Computed values

| Compound | Space group | Case | Functional | Remark | Result | measured |
|---|---|---|---|---|---|---|
| Zr2Ga | P63/mmc, no. 194 | point defect V_Zr^0 (14-fold site), Ga-rich case, periodic cell with 36 atoms | r²SCAN | - | formation enthalpy 0.39 eV | - |
| RhCo2Al4 | R-3m | neutral Co vacancy, 28-atom cell, from the pure elements | HSE | doubtful: it includes the strain energy of another functional's geometry | formation enthalpy -0.15 eV | - |
| (10-10)-oriented Nb3W2Mo4 surface | P-3m1, no. 164 | 7.8 Å thin film | HSE | - | workfunction 3.94 eV | - |
| Ag3Sb | P63/mmc, no. 194 | - | r²SCAN | - | elastic tensor component C33 121.2 GPa; elastic tensor component C44 22.27 GPa; νH 0.404; aggregate compressional wave velocity VP 3.416 km s⁻¹; transverse acoustic velocity vT in polycrystalline form 1.369 km s⁻¹; ΘD (elastic) 171.8 K | - |
| Ca2Pd3Si | R-3m, no. 166 | point defect Ga_Si, 1/4 substitution | GGA-PBEsol | - | near-Fermi-level density of states (DOS, window half-width ≈ 0.4 eV) 0.354 states/eV per atom | - |
| (0 1 0)-oriented CdHgZnSe3 surface | Cm, no. 8 | 6.3 Å thin film | DFT-LDA | doubtful: it includes the strain energy of another functional's geometry | surface energy γ 0.51 J m-2 | - |
| Fe4CoGa2 | R-3m, no. 166 | point defect Mn_Fe (next to 3 Co, 7 Fe and 4 Ga), 1/16 substitution | GGA-PBEsol | doubtful | ΔE_sub 0.19 eV | - |
| Sn6GeSi3 | P1, no. 1 | point defect Si_Sn^0 (site 4 of 6), calculated in a cell of 30 atoms | DFT-LDA | - | near-Fermi-level density of states (DOS, window half-width ≈ 0.4 eV) 0.153 states/eV per atom | - |
| (10-10)-oriented Sc3Pt4In surface | R-3m, no. 166 | 6.6 Å thin film | GGA-PBEsol | - | surface energy γ 1.52 J m-2 | - |
| ZrSSe | P63mc, no. 186 | point defect V_Se^0, calculated in a cell of 24 atoms | r2SCAN+D3(BJ) | doubtful: the moment doesn't fit the electron count, so bands are partly filled on this k-mesh | total spin moment per cell 1.777 μ_B; maximum local spin moment 0.240 μ_B | - |
| W2Se3Te | Pmm2, no. 25 | point defect Cl_Te, 1/4 substitution | rVV10 | - | ΔE_sub -0.13 eV | - |
| WMo4S4Se6 | - | sheet | TASK | doubtful | electron affinity 4.07 eV | - |
| (1 0 0)-oriented SrAgTeF surface | P4/nmm, no. 129 | 4.3 Å thin film | DFT-LDA | doubtful: it includes the strain energy of another functional's geometry | surface energy γ 0.65 J m-2 | - |
| Ti3VSi8 | C2 | - | HSE | - | near-Fermi-level density of states (DOS, window half-width ≈ 0.4 eV) 0.245 states/eV per atom | - |
| Ba2CuSi2O7 | P-421m, no. 113 | - | PBEsol+SOC | - | net magnetization 0.08 μ_B/atom | - |
| Ti3InO | Cmcm | - | GGA-PBEsol | - | near-Fermi-level density of states (DOS, window half-width ≈ 0.4 eV) 0.654 states/eV per atom | - |
| hexagonal close-packed yttrium | - | - | GGA-PBEsol | - | near-Fermi-level density of states (DOS, window half-width ≈ 0.4 eV) 1.641 states/eV per atom | - |
| Sc4SnC2Sb | P-6m2 | - | r²SCAN | - | a-axis length 3.403 Å; lattice parameter c 14.51 Å | - |
| rock-salt americium monophosphide | - | - | r²SCAN | - | average volume per atom 23.7 Å³/atom | volume 23.29 Å³/atom (diffraction) |
| V2Ni10AsP | I4/mmm, no. 139 | - | GGA-PBEsol | - | net magnetization 0.13 μ_B/atom | - |
| V4NiGa | Cmmm | (010) surface, 12.4 Å film | r2SCAN+SOC | - | workfunction 5.15 eV | - |
| La3Pd2NiSn3 | P-62m, no. 189 | - | r²SCAN | - | a-axis length 7.684 Å; lattice parameter c 4.120 Å; density 8.231 g/cm³; average nearest-neighbor distance 2.925 Å; shortest interatomic distance 2.756 Å | - |
| Y2Sc2BBr5 | C2/m, no. 12 | point defect Sc_Y^0, calculated in a cell of 30 atoms | r²SCAN | - | near-Fermi-level density of states (DOS, window half-width ≈ 0.4 eV) 0.390 states/eV per atom | - |
| SrAsH | R3m, no. 160 | point defect O_i^0, calculated in a cell of 48 atoms | r2SCANh | - | theoretical largest eigenvalue gap in the neighborhood of the Fermi level 1.519 eV; theoretical energy gap between occupied and unoccupied states 1.519 eV | - |
| HfGe2SiO8 | C2/m, no. 12 | point defect V_O^0 (next to 2 Ge and 1 Si), calculated in a cell of 24 atoms | MGGAC | - | theoretical largest eigenvalue gap in the neighborhood of the Fermi level 2.882 eV; theoretical energy gap between occupied and unoccupied states 2.882 eV | - |
| (11-20)-oriented Ru2PtNi surface | R3m, no. 160 | 4.0 Å thin film | GGA-PBEsol | - | theoretical energy band gap 0.00 eV | - |
| (1 1 0)-oriented ZrAu2Ga surface | Fm-3m, no. 225 | 4.6 Å thin film | TASK | - | workfunction 3.79 eV | - |
| (1 0 0)-oriented VCr2Mn surface | I4/mmm, no. 139 | 4.0 Å thin film | GGA-PBEsol | - | workfunction 4.70 eV | - |
| LaZr2CrN4 | P21/m, no. 11 | - | MS1 | - | near-Fermi-level density of states (DOS, window half-width ≈ 0.4 eV) 0.410 states/eV per atom | - |
| Hf3Zr2S4Se6 | Cm | sheet, 1 layer | EV93 | - | electron affinity 4.61 eV | - |
| Y4CNSe2 | P2/m, no. 10 | point defect Y_i^0, 32-atom supercell, elemental reference states | HSE | doubtful: it includes the strain energy of another functional's geometry | formation enthalpy 6.22 eV | - |
| (11-20)-oriented BaZn surface | P63/mmc, no. 194 | 11.5 Å thin film | r²SCAN | - | near-Fermi-level density of states (DOS, window half-width ≈ 0.2 eV) 0.831 states/eV per atom | - |